Formula  Space group  experiment  Theory  Volume [Å³ per atom]
delta′-LiAl3  Pm-3m  -  DFT (PBEsol)  16.0
Ba2ZrS4  I4/mmm  -  r²SCAN+D4  27.8
Li$_2$WO$_3$(TeO$_3$)  P2$_1$/c  volume = 12.21 Å³/atom (293 K, diffraction)  revPBE  13.3
BaCuTeF  P4/nmm  -  RPBE  24.6